Simulation summary

r2SCAN+rVV10 predicts that hexagonal Tl3TaSe2 (P-6m2) has a solar absorption efficiency of a flat surface of 41 %, a −ε′/ε″ (633 nm) of 0.11 and an optical reflectivity at a wavelength of 633 nm of 56 %.
r²SCAN gives KNa2Li(SO4)2 (C2/c) an optical permittivity ε_opt of 2.34, a lowest optical phonon frequency of -94 cm^-1 and a highest Γ-point phonon frequency including LO–TO splitting of 1252 cm^-1.
r²SCAN predicts that hexagonal Lu2TlC (P63/mmc) has a ρ of 11.20 g/cc, an E_coh per atom of 5.15 eV atom⁻¹ and a Fermi-level density of states of 0.379 per eV per atom.
r2SCAN+rVV10, from the Fermi surface gives rhombohedral Ti3Mo3Al2 (R32) an average Drude plasma frequency of 2.68 eV.
r2SCAN, of the electrons alone gives orthorhombic LuSeCl (Pmmn) a birefringence magnitude of 0.467 and an optical refractive index of 2.139.
Pollmann-Büttner model on r2SCAN, with the ions' screening predicts that tetragonal Zn4PTe2I (I-4) has a binding energy of the direct exciton including lattice screening of 0.0129 eV and a phonon-screened direct exciton radius of 49.8 Å.
r2SCAN+rVV10 gives tetragonal Zr3PdN (I4/mcm) an ωp,max of 3.68 eV and a plasma frequency ratio (largest/intermediate) of 1.4.
Experimentally, BAs (F-43m) has a thermal conductivity of 1320 W/(m K) (295 K). r²SCAN predicts that w-BAs (temperature: 300) has a r2SCAN BTE lattice thermal conductivity along c at 300 K of 884.94 W m-1 K-1.
scattering in proportion to the density of states in r2SCAN gives cubic K2PdBr6 (Fm-3m) (temperature: 300, doping: 20) a Seebeck coefficient α with DOS-proportional scattering at an n-type carrier density of 10²⁰ cm⁻³ and 300 K of -68 μV K⁻¹ and a thermopower at p = 10²⁰ cm⁻³ and T = 300 K with a scattering rate proportional to the density of states of 278 μV K⁻¹.
PBEsol gives cubic RbBO2 (Fd-3m) an optical permittivity ε_opt of 3.42, a frequency of the softest optical mode at the Brillouin-zone center of 146 cm^-1, a highest Γ-point phonon frequency including LO–TO splitting of 991 cm^-1 and a width of the range with a negative dielectric constant within the 770–1250 cm⁻¹ window of 138 cm^-1.
r2SCAN+D4 gives CuC4N3 (Ima2) a ρ of 2.34 g/cc and an energy above the lowest-energy combination of other phases of 442 meV/atom.
r²SCAN gives tetragonal KBeVO4 (I-4) a magnetic moment of 0.00 Bohr magnetons per atom.
PBEsol predicts that cubic Li2PtAl (F-43m) has a square-wire resistivity ρ (w = 8 nm, T = 300 K) of 20.0 μΩ·cm.
HSE06 predicts that tetragonal NaBr2Cl (P4/mmm) has a calculated electronic band gap of 2.30 eV.
r²SCAN predicts that tetragonal Sc2Zr5Cd9 (P4/mmm) has a mean atomic volume of 21.5 A^3/atom.
r2SCAN, of the electrons alone, at long wavelengths predicts that Rb2Hf2SnO7 (P-1) has an optical refractive index of 1.777 and a birefringence magnitude of 0.236.